Q: What does HISS give for C₃H₅N₉ in P1̄, triclinic (-1% biaxial strain in the (001) plane)?
A: The computed direct gap Eg,dir is 5.353 eV and the reciprocal of the direction-averaged inverse hole effective mass is 4.985 m₀.

Task: estimate the r²SCAN result for Sr₂Pb₂Mg₂P₂BiSb in Cm, monoclinic (on the lattice of Sr2Ca2Mg2P2BiSb).
Answer: reciprocal of the direction-averaged inverse hole effective mass 0.487 m₀

Q: What does PBEsol give for SnSiCo₆Ge₄ in P6/mmm, hexagonal?
A: The cell length a is 4.989 Å, the length of lattice vector c is 7.624 Å, the mass density is 7.993 g/cm3 and the average nearest-neighbor distance is 2.406 Å.

Task: estimate the r²SCAN result for Ag₆CaSb₂ in P4/mmm, tetragonal (remark: doubtful).
Answer: S-wave velocity of the polycrystalline material 1.511 km/s and θD^el 182.2 K

Q: What does r²SCAN give for Co₃Ti in I4/mmm, tetragonal (remark: doubtful)?
A: The K0 is 181 GPa.

Task: estimate the r2SCAN+rVV10 result for InCu₆V in P4/mmm, tetragonal (remark: not the ground state).
Answer: heat of formation 0.08 eV/atom

Q: What does WC give for TiHfSr₂Se₆ in P4mm, tetragonal (at 1.5 GPa)?
A: The density of states within about 0.2 eV of the Fermi energy is 0.185 states/eV per atom.

Task: estimate the PBEsol result for Cu₂USi₂ in P4/nmm, tetragonal (+1% biaxial strain in the (100) plane).
Answer: length of lattice vector c 9.619 Å, mass density 9.118 g/cm3, average nearest-neighbor distance 2.463 Å, shortest bond length from U to its first coordination sphere 3.031 Å, longest center-to-vertex distance in the U coordination polyhedron 3.161 Å and (100) out-of-plane strain -1.034 %

Q: What does vdW-DF-cx give for CaIrIn in Pnma?
A: The heat of formation is -0.41 eV/atom.

Task: estimate the r²SCAN result for V₂Nb₅ in R3̄m, rhombohedral.
Answer: mass density 8.048 g/cm3, average nearest-neighbor distance 2.700 Å, cell length a 4.568 Å, length of lattice vector c 19.41 Å and ⟨d⟩ from the V site to its 8 NNs 2.762 Å

Q: What does optPBE-vdW give for Cr₂La₂C₃ in C2/m, monoclinic?
A: The heat of formation is -0.29 eV/atom.

Task: estimate the LDA result for Zn₁₁Ca₂Ba in Immm, orthorhombic.
Answer: density of states within about 0.4 eV of the Fermi energy 0.359 states/eV per atom

Q: What does evGW0@r2SCAN give for Al₄CO₄ in Cmc2₁, orthorhombic (+2.25% shear strain between [010] and [100])?
A: The strong-absorption onset (α = 10 μm⁻¹) is 7.149 eV, the reflectivity R(λ = 589 nm) is 6.573 %, the refractive index n (λ = 589 nm) is 1.690, the extinction coefficient at 589 nm is 0.000, the refractive index n (λ = 193 nm) is 1.980 and the extinction coefficient at 193 nm is 0.003.
Experimentally, unstrained Al4CO4 (orthorhombic) has a refractive index of 2.01 (at 589 nm, greatest principal value).

Task: estimate the r2SCAN-L result for SnCuZr₆ in Pm3̄, cubic.
Answer: density of states within about 0.2 eV of the Fermi energy 0.735 states/eV per atom

Q: What does r²SCAN give for Pd₄RuTa in F4̄3m, cubic (on the lattice of TaRuNi4)?
A: The average nearest-neighbor distance is 2.462 Å and the ⟨d⟩ from the Pd site to its 6 NNs is 2.332 Å.

Task: estimate the HSE06 result for NaCN in R3m, rhombohedral.
Answer: average electron effective mass 1.04 m₀

Task: estimate the HSE06 result for Sc4WMn5 in P4/mmm (spins ferromagnetic).
Answer: computed band-gap energy 0.00 eV

Task: estimate the vdW-DF2 result for TiHfGe₂O₈ in I4̄, tetragonal.
Answer: computed band-gap energy 2.45 eV

Q: What does optB88-vdW give for 4H-Ge in P63/mmc (+4.5% shear strain between [0001] and [11-20])?
A: The computed band-gap energy is 0.00 eV.

Task: estimate the LDA result for Al₂Ir₃Ta in P4/mmm, tetragonal.
Answer: density of states within about 0.2 eV of the Fermi energy 0.262 states/eV per atom

Task: estimate the LDA result for V2ReS6 in Cm (+1.5% uniaxial strain along [010], other dimensions held).
Answer: density of states within about 0.2 eV of the Fermi energy 0.428 states/eV per atom

Task: estimate the optB88-vdW result for IrCaSr₂S₆ in P2₁/c, monoclinic.
Answer: volume 22.9 Å³/atom

Q: What does r2SCAN+D3(BJ) give for C₁₈H₁₀Cl₂O₂S₂ in P1̄, triclinic?
A: The minimum optical phonon frequency ω_min at the Γ point (imaginary modes negative) is 56.93 cm-1.

Q: What does LDA give for MgTiFe4 in F-43m (+0.5% uniaxial strain along [111])?
A: The E_strain is 0.276 meV atom⁻¹ and the uniaxial tensile stress (negative in compression) is 1.417 GPa.

Task: estimate the r²SCAN result for Ga₂La in P6/mmm, hexagonal (-1% uniaxial strain along [1-100]).
Answer: volume 23.8 Å³/atom
Experiment gives unstrained Ga2La (P6/mmm) a volume of 23.71 Å³/atom (diffraction).

Q: What does r²SCAN give for TaP in I4₁md, tetragonal (-0.8% uniaxial strain along [110])?
A: The E_strain is 1.232 meV atom⁻¹ and the uniaxial tensile stress (negative in compression) is -3.260 GPa.

Task: estimate the PET-OMat-S (machine-learned potential) result for FeHfBC in P4/nmm, tetragonal (remark: not the ground state).
Answer: Hill shear modulus 116.2 GPa, polycrystalline Young's modulus (Hill) 294.4 GPa, C11 352.3 GPa, C12 198.9 GPa, C13 99.21 GPa and C33 396.9 GPa

Q: What does SevenNet-l3i5 (machine-learned potential) give for CuBa in Pnma, orthorhombic?
A: The heat of formation is -0.06 eV/atom.

Q: What does PBEsol give for RhCuCs₂F₆ in Fm3̄m, cubic (remark: without LO-TO splitting)?
A: The highest phonon wavenumber at q = 0 (without LO–TO splitting) is 402 cm-1.

Q: What does EAM (force field) give for Ni₂Pd₂PtFe₃ in Amm2, orthorhombic (+1% biaxial strain in the (010) plane)?
A: The volume is 12.6 Å³/atom.

Q: What does r²SCAN give for Mg2SiO4 in Cmc21 (remark: doubtful)?
A: The reciprocal of the direction-averaged inverse hole effective mass is 1.330 m₀.

Q: What does PBEsol give for MoWRuO₈ in Cm, monoclinic (-1.5% biaxial strain in the (100) plane) (remark: doubtful)?
A: The E_strain is 9.565 meV atom⁻¹.